| formula | space group | system | functional | volume [Å³ per atom] | measured |
|---|---|---|---|---|---|
| TaNiRhZn | I4̄m2 | - | r2SCAN meta-GGA | 14 | - |
| MgCu2SiSeTe3 | Cm | +2.25% biaxial strain in the (001) plane | r2SCAN meta-GGA | 27 | - |
| delafossite silver aluminate | R3̄m | - | DFT-LDA | 11 | AgAlO2 (P63/mmc): volume = 11.09 Å³/atom (diffraction) |
| ZrNbF₆ | Fm3̄m | - | SevenNet-l3i5 (machine-learned potential) | 19 | - |
| MgScNS | P4/mmm | - | r2SCAN meta-GGA | 14 | - |
| MgIrZn | Imma | - | optB86b-vdW | 16 | - |
| InB₂P₃ | P3m1 | - | rev-vdW-DF2 | 16 | - |
| alpha-zirconium monosilicide | - | - | DFT-LDA | 17 | volume = 17.41 Å³/atom (diffraction) |
| Sc₃C₂ | R3̄m | - | SevenNet-0 (machine-learned potential) | 16 | - |
| ZrTi₂InB | P4/mmm | - | HISS | 17 | - |
| In₂AlN₂As | P3m1 | - | r2SCAN+SOC | 17 | - |
| AlNbO₄ (aluminum niobate) | Cmmm | - | HSE06 hybrid DFT | 10 | - |
| ScPdCuGe₂ | I4̄m2 | -1.2% biaxial strain in the (001) plane | optB86b-vdW | 16 | - |
| BaCaLa₂Ir | P4/mmm | - | DFT (PBEsol) | 37 | - |
| Pt₅GaP | P4/mmm | -4.5% uniaxial strain along [110] | WC | 15 | - |
| K₂Ca₂SbBi | P4mm | - | SCAN | 40 | - |
| ordered SiS₀.₅TeSe₀.₅ | Cm | - | HSE06+D3 | 33 | - |
| BaMnSO | P2₁/m | - | r2SCAN meta-GGA | 20 | - |
| Ta₄Nb₄MnFe | Cmmm | - | r2SCAN+rVV10 | 16 | - |
| KBa2SbO | P4/mmm | - | DFT (PBEsol) | 30 | - |
| SnS₂ (tin disulfide) | R3̄m | -0.8% biaxial strain in the (0001) plane | HSE06+D3(BJ) | 22 | - |
| Rb4Au4Se2TeS | Imm2 | - | r2SCAN+D3(BJ)-ATM+SOC | 32 | - |
| GeO (germanium monoxide) | Fm3̄m | - | DFT (PBEsol) | 13 | - |
| Mg3STe2 | Imm2 | - | r2SCAN meta-GGA | 30 | - |